Calculated properties

tetragonal AgAu2Bi in P4/mmm by DFT (r2SCAN) -> avg. Bader charge (Ag) 0.22 e, avg. Bader charge (Au) -0.40 e, avg. Bader charge (Bi) 0.58 e
tetragonal PrAuBi2 in P4/nmm by r2SCAN+rVV10 -> Drude plasma energy ħΩ_p 4.81 eV, Fermi velocity v_F (rms) 8.56 ×10⁵ m/s, ρλ 20.8 ×10⁻¹⁶ Ω m², minimum plasma frequency 3.24 eV, largest principal plasma frequency 5.42 eV, electrical resistivity times electron mean free path (ρ·λ) for transport along the best axis 17.6 ×10⁻¹⁶ Ω m²
orthorhombic SrIrIn2Ga2 in Pmma by DFT (r2SCAN) -> real part of the dielectric function at 633 nm 10, optical dielectric constant (imaginary part, 633 nm) 31
Ni12IrPt3 in P4/mmm by DFT (r2SCAN) -> volume per atom 11.8 Å3/atom
Pt8Cu2Sb in C2/m by DFT (r2SCAN) -> computed electronic band gap 0.00 eV
monoclinic Ac3Ru2O10 in C2/m by DFT (r2SCAN) -> V_zz at the Ru nucleus -7.64 ×10²¹ V/m², electric field gradient asymmetry η at the ruthenium nucleus 0.92, Ru quadrupolar coupling constant C_Q (absolute value) 85.0 MHz, highest-frequency Ru NQR line 22.8 MHz
Ni2Pd6Au3 in P-1 by DFT (r2SCAN) -> μ_0M 0.22 T, DOS spin polarization at E_F -51 %
tetragonal SrPt2B2C in I4/mmm by DFT (r2SCAN) -> abs. cross section per particle volume (small sphere in water, 400–700 nm) 15 μm²/μm³, abs. cross section per particle volume (small sphere in water, 700–1350 nm) 5.2 μm²/μm³
LiTl2AcCl6 in P21/c by r2SCAN+rVV10 -> d_NN(Li–Cl) 2.55 angstrom, d_NN(Ac–Cl) 2.86 angstrom, d_NN(Tl–Cl) 3.15 angstrom
SrMg2InGa in I4mm by DFT (r2SCAN) -> compression modulus 42 GPa
trigonal NaPuVBr6 in P-31c by r2SCAN+U+rVV10 -> energy above hull (E_hull) 33 meV atom⁻¹, mass per unit volume 4.88 g/cm3, E_form (SOC) -1.616 eV atom⁻¹
monoclinic HfTaN in C2/m by DFT (r2SCAN) -> Drude plasma energy ħΩ_p 3.52 eV, Fermi velocity v_F (rms) 6.05 ×10⁵ m/s, ρλ 26.2 ×10⁻¹⁶ Ω m², minimum plasma frequency 2.91 eV, largest principal plasma frequency 4.19 eV, electrical resistivity times electron mean free path (ρ·λ) for transport along the best axis 20.0 ×10⁻¹⁶ Ω m²
RbCuSe4 in P212121 by r2SCAN+rVV10 -> volume per atom 26.5 Å3/atom
monoclinic AgNiP4O12 in C2/c by r2SCAN+U -> d_NN(P–O) 1.47 angstrom, d_NN(Ni–O) 2.00 angstrom, d_NN(Ag–O) 2.12 angstrom
orthorhombic Sc3Mn2RhGe3 in Amm2 by DFT (r2SCAN) -> N(E_F) 0.40 per eV per atom
monoclinic Bi2TeO5 in P21/c by hybrid DFT (HSE06) -> computed electronic band gap 3.13 eV; vs observed: Bi2TeO5 (Aem2): band gap 3.21 eV
rhombohedral AgAu2Cd4 in R-3m by DFT (r2SCAN) -> imaginary part of the interband dielectric function at 0.5 eV 113, imaginary part of the interband dielectric function at 0.75 eV 67, imaginary part of the interband dielectric function at 1 eV 31, imaginary part of the interband dielectric function at 1.25 eV 22, imaginary part of the interband dielectric function at 1.5 eV 13, imaginary part of the interband dielectric function at 2 eV 4.8
C15 GdPt2 by DFT (r2SCAN) -> Gd 5d PDOS per atom integrated over occupied states 2.1, DOS-weighted average of E − E_F over occupied Gd 5d states -3.20 eV, Gd 4f PDOS per atom integrated over occupied states 7.1, DOS-weighted average of E − E_F over occupied Gd 4f states -5.61 eV, Pt 5d PDOS per atom integrated over occupied states 8.9, DOS-weighted average of E − E_F over occupied Pt 5d states -3.62 eV
monoclinic Tl3AcU2Te6 in C2/m by r2SCAN+rVV10 -> abs(m_spin) on U (SOC) 2.63 Bohr magnetons
monoclinic AgRhCl6 in C2/m by hybrid DFT (HSE06) -> computed electronic band gap 0.19 eV
triclinic Na4ZnP6O18·6H2O in P-1 by DFT (r2SCAN) -> enthalpy of formation -1.85 eV atom⁻¹
RbTl3Br4 in Cmmm by r2SCAN+rVV10 -> centroid of the occupied Br 4p PDOS (E_VBM = 0) -1.89 eV
Mg6In12Sn in R-3m by DFT (r2SCAN) -> volume per atom 25.4 Å3/atom
orthorhombic Sr3Ca4Sn4 in Immm by DFT (r2SCAN) -> effective mass of holes in the a direction 0.29 m_e, m_h* along b 1.5 m_e
FeCo4Pt3 in Immm by DFT (r2SCAN) -> enthalpy of formation -0.16 eV atom⁻¹
triclinic Tl3RhF7 in P1 by r2SCAN+rVV10 -> Curie–Weiss temperature 0.41 K
cubic Sr2Au6Si in Fm-3m by DFT (r2SCAN) -> abs. cross section per particle volume (small sphere in water, 400–700 nm) 22 μm²/μm³, abs. cross section per particle volume (small sphere in water, 700–1350 nm) 4.6 μm²/μm³
KAs2F7 in P21/c by r2SCAN+rVV10 -> energy above hull (E_hull) 0.0 meV atom⁻¹, E_coh per atom 3.82 eV atom⁻¹, mass per unit volume 3.48 g/cm3
monoclinic LiIn2NpCl6 in C2/m by r2SCAN+U -> In quadrupolar coupling constant C_Q (absolute value) 20.6 MHz, highest-frequency In NQR line 3.40 MHz
hexagonal Zr5CuIn3 in P-62m by DFT (r2SCAN) -> V_zz at the Cu nucleus -0.76 ×10²¹ V/m², electric field gradient asymmetry η at the copper nucleus 0.00, Cu quadrupolar coupling constant C_Q (absolute value) 4.03 MHz, highest-frequency Cu NQR line 2.01 MHz
hexagonal Ni6Si2P in P-62m by DFT (r2SCAN) -> average Bader volume of Ni 10.6 Å³, average Bader volume of Si 11.1 Å³, average Bader volume of P 11.8 Å³
hexagonal YRuSn in P-62m by DFT (r2SCAN) -> density of states at the Fermi level with spin-orbit coupling 0.66 per eV per atom